Calculated properties

formula; space group; case; theory; remark; result; experiment
theta-Al2O3; C2/m; (100) surface, 17.2 Å film; WC; doubtful: it includes the strain energy of another functional's geometry; surface energy 0.99 J/m2; Al2O3 (phase not stated): mean surface energy = 0.905 J/m² (polycrystal)
B1 lead(II) telluride; -; (001) face, 19.7 Å film; r2SCAN+rVV10; -; electron affinity 3.56 eV; PbTe (Fm-3m): electron affinity = 4.7 eV
Cu₂ScGaO₄; No. 164; Cd atom occupying a Cu lattice site, 12.5% Cd; DFT-PBEsol; -; "lattice constant a 3.101 Å; lattice constant c 11.56 Å; mean distance from the doped site to its 2 nearest neighbours 2.127 Å; change in volume per atom 2.164 %"; -
C15 TaV₂; -; -; DFT-PBE; -; lattice constant a 7.142 Å; a = 7.16 Å (diffraction)
eta-AuSn₄; No. 68; (001) face, 13.3 Å film; DFT-PBEsol; -; density of states within about 0.2 eV of the Fermi level 0.496 states/eV per atom; -
In₂SeS; No. 160; -; SevenNet-l3i5+D3(BJ) (machine-learned potential); -; elastic constant C44 6.57 GPa; -
tungsten disulphide; No. 194; -; LDA (VWN); -; calculated band gap 0.80 eV; band gap = 1.35 eV (2H, bulk)
Y₂GeSiO₇; No. 8; neutral Si monovacancy, 55-atom cell; PBE0; -; "calculated gap between filled and empty levels 3.810 eV; net spin moment of the cell 4 μB; largest spin moment on one atom 1.063 μB"; -